Computed values

Crystal; Space group; Method; Theoretical band gap [eV]; measured
HfGeF8; C2/c, monoclinic; r²SCAN; 6.40; -
RbBF4; I41/amd, tetragonal; r2SCAN0; 11.56; -
Na2H2F3(HF2); Cm, monoclinic; DD-r2SCANH; 13.99; -
CsCd4As3; P4/mmm; r2SCAN+rVV10; 0.60; -
NaEu3GdS5; Cm, monoclinic; PBE; 0.00; -
CuVF8; P21212, orthorhombic; r2SCAN+U; 1.81; -
Na2CaSiO4; I-4, tetragonal; r²SCAN; 4.15; -
TlHfF5; Amm2, orthorhombic; HSE06; 3.81; -
LiAlH4; I-4; r²SCAN; 5.74; -
CaMn2F6; P-3m1, trigonal; r2SCAN+U; 4.62; -
Hg2As3Br; C2/c, monoclinic; DD-RSH-CAM with spin-orbit coupling; 1.45; -
LiGdCu2Sb2; P-3m1, trigonal; r²SCAN; 0.00; -
KCuAu2S2; P2/c; HSE06; 2.06; -
Be2(CO3)F2; Pba2, orthorhombic; DD-r2SCANH; 11.93; -
LiCN; I4mm, tetragonal; r²SCAN; 5.04; -
Bi2SeS; P3m1; r2SCAN+rVV10; 0.00; -
ordered Mg1.5Zn1.5N2; R32, rhombohedral; HSE06; 1.85; -
ThTa2O7; C2/m, monoclinic; HSE06; 4.27; -
MgO2; Pa-3; HSE06; 6.35; MgO2 (Pa-3): optical gap 4.41 eV (nanostructure, UV-Vis absorption)
Li2CaGe; Pnma, orthorhombic; HSE06; 0.00; -
Cs2HgSn; P1, triclinic; HSE06; 0.78; -
LiCoRhSb; P4/nmm, tetragonal; r²SCAN; 0.00; -
Mg(HSO4)2·H2O; P2/c, monoclinic; DD-r2SCANH; 10.77; -
Br2·H2O; C2/c, monoclinic; r2SCAN+rVV10; 2.13; -
AcAlCl6; C2; DD-r2SCANH with spin-orbit coupling; 8.44; -
Na2NiTiO4; Pmma, orthorhombic; r²SCAN; 1.64; -
CoAlF5; Immm, orthorhombic; r2SCAN+U; 3.96; -
ordered MgHf0.5Ti0.5O3; R3, rhombohedral; r2SCANh; 4.69; -
Cs2PdCl4; I4/mmm, tetragonal; HSEsol; 3.49; -
Cs2SrI2Cl2; I4/mmm, tetragonal; HSE06; 5.26; -
CsPbBiF6; Cmcm, orthorhombic; HSE06; 5.23; -
SrGa2S4; I-4, tetragonal; HSE06; 3.85; SrGa2S4 (orthorhombic, Fddd): band gap 4.4 eV